We ran r2SCAN+SOC on Li₃YAs₂ (space group P3̄m1) (constrained to the Li₃AcAs₂ lattice) and found that its calculated bandgap is 0.71 eV. We ran GW (G0W0@PBE) on HfSn4S4Se6 (space group P3m1) and found that its onset of the high-absorption region (α ≥ 10/μm) is 2.418 eV, its spectral reflectance at 589 nm is 29.80 %, its optical constant n at 589 nm is 3.397, its extinction coefficient at 589 nm is 0.152, its optical constant n at 193 nm is 2.555 and its extinction coefficient at 193 nm is 2.398. When Sc₂Al₃SiGe (space group P1̄) (100% unlike-species pairs, P1̄ ordering) is calculated with r2SCAN, the E_form is -0.54 eV/atom. When LaAuPb (space group P6₃mc) ([11̄00], [0001] shear strain component = +0.75%) is calculated with r2SCAN, the mean nearest-neighbour distance is 2.995 Å, the d_min(Au–first shell) is 2.912 Å and the d_max from Au to its first coordination shell is 3.214 Å. We ran r2SCAN on Sc₂S₂Te (space group Immm) (+3% isotropic strain within the (001) plane) and found that its strain energy is 17.76 meV atom⁻¹ and its average in-plane stress (tensile positive) is 3.693 GPa. When SrMgAg₅ (space group I4̄m2) (-0.5% isotropic strain within the (001) plane) is calculated with r2SCAN+SOC, the density of electronic states g(E) within roughly 0.2 eV on either side of the Fermi level is 0.372 states/eV per atom. We ran vdW-DF2 on Sn₄SO₇ (space group R3) and found that its E_form is -1.22 eV/atom. When Sr₂Ti₃O₈ (space group C2/m) is calculated with evGW@r2SCAN, the calculated direct band gap is 5.992 eV. In the lab, C8H4Cl2N2 (C2/c) at ambient pressure shows a volume of 12.25 Å³/atom (120 K, diffraction). When C₈H₄Cl₂N₂ (space group C2/c) (at p = 4 GPa) is calculated with rVV10, the atomic volume is 10.1 Å³/atom. When BaSr₃O₈ (space group Fmmm) ([001] axis strained uniaxially by -3%) is calculated with vdW-DF, the atomic volume is 16.6 Å³/atom. We ran PET-OMat-S (machine-learned potential) on Cu2ZnGeS4 (space group Ama2) and found that its Voigt–Reuss–Hill shear modulus is 34.69 GPa, its modulus of elasticity (Hill average) is 90.07 GPa, its Γ-point frequency of the computational cell's topmost phonon branch is 368.5 cm^-1, its energy relative to the I4̄ ordering is 6.013 meV atom⁻¹, its ν_VRH is 0.298 and its polycrystalline P-wave velocity is 5.305 km/s. We ran AM05 on VGaSe₂ (space group R3̄m) (remark: doubtful: it includes the strain energy of another functional's geometry) and found that its E_form is -0.45 eV/atom. When Sc₂FeVO₆ (space group R3) is calculated with HSE06 (remark: doubtful), the calculated bandgap is 2.14 eV. When ZrCdMg₂ (space group P4/mmm) is calculated with r2SCAN, the E_form is -0.07 eV/atom. We ran HSE06 on C₁₀H₁₀At₂N₂Pd (space group C2/m) (remark: doubtful: it includes the strain energy of another functional's geometry) and found that its E_form is -0.12 eV/atom. We ran rev-vdW-DF2 on ZnGa₂GeO₆ (space group P6̄m2) and found that its density of electronic states g(E) within roughly 0.2 eV on either side of the Fermi level is 0.076 states/eV per atom. We ran PBEsol on SnGe5SeTe5 (space group Cm) (+3% uniaxial strain along [001]) (remark: doubtful: the cells may differ in a second way, such as a distortion that only some of them made, so their differences needn't come from the stated change) and found that its directionally averaged hole effective mass (harmonic mean) is 0.137 m0, its strain energy is 0.797 meV atom⁻¹ and its longitudinal stress in uniaxial tension (+) or compression (−) is 0.478 GPa. We ran r2SCAN on CoNi₅ (space group P6̄2m) (-1% isotropic strain within the (0001) plane) and found that its total magnetic moment per atom is 0.89 Bohr magnetons per atom. When Cu₃AsS₄ (space group P4̄3m) (-0.8% isotropic strain within the (001) plane) is calculated with r2SCAN, the density of electronic states g(E) within roughly 0.2 eV on either side of the Fermi level is 0.261 states/eV per atom, the strain energy is 0.771 meV atom⁻¹ and the average in-plane stress (tensile positive) is -0.758 GPa. When cubic perovskite PbVO₃ (constrained to the BaVO₃ lattice) is calculated with PBEsol, the total magnetic moment per atom is 0.08 Bohr magnetons per atom. When CaAuAl₄Ge₂ (space group R3̄m) is calculated with OFR2, the calculated bandgap is 0.00 eV. We ran r2SCAN on BaSrCuO₂F₂ (space group Cmcm) and found that its atomic volume is 15.6 Å³/atom. As measured, Ge (Fd-3m) has a microindentation hardness of 800 kgf/mm² (single crystal), a longitudinal speed of sound of 5400 m/s, or 5.4 km/s (low frequency), a transverse speed of sound of 3.18 km/s (298 K, quasi-isotropic) and a Debye temperature of 362 K (below 4 K). When Ge (germanium) is calculated with r2SCAN, the Vickers hardness (empirical model) is 8.173 GPa, the polycrystalline P-wave velocity is 5.211 km/s, the v_t (polycrystal) is 3.203 km/s and the Debye temperature derived from elastic moduli is 370.8 K. When CrMnPt₄Al₂ (space group P4mm) is calculated with MS0, the density of electronic states g(E) within roughly 0.4 eV on either side of the Fermi level is 0.438 states/eV per atom and the maximum local spin moment is 3.907 μ_B. When Cd₂Sn₃O₈ (space group C2/m) is calculated with r2SCAN, the Debye temperature derived from elastic moduli is 327.4 K. When Ca₂PdGa₃Al₄ (space group P4̄m2) is calculated with optB88-vdW, the density of electronic states g(E) within roughly 0.2 eV on either side of the Fermi level is 0.329 states/eV per atom. When AuNiP (space group P4/nmm) is calculated with HSEsol, the calculated bandgap is 0.00 eV. We ran TASK on BiPTe₂S₄ (space group P1) (remark: doubtful) and found that its directionally averaged hole effective mass (harmonic mean) is 1.314 m0. When Au2AlGaO4 (space group R-3m) is calculated with HSE12s, the calculated bandgap is 1.59 eV. When CaUSi₄ (space group Cm) is calculated with SevenNet-0 (machine-learned potential) (remark: not the ground state), the compression modulus is 78 GPa. We ran SevenNet-l3i5 (machine-learned potential) on Mg₂Ir₃Ga (space group R3̄m) (remark: without LO-TO splitting) and found that its ω_max(Γ) is 294 cm^-1. When HfTaC₂ (space group R3̄m) is calculated with PET-OMat-S (machine-learned potential), the atomic volume is 11.8 Å³/atom.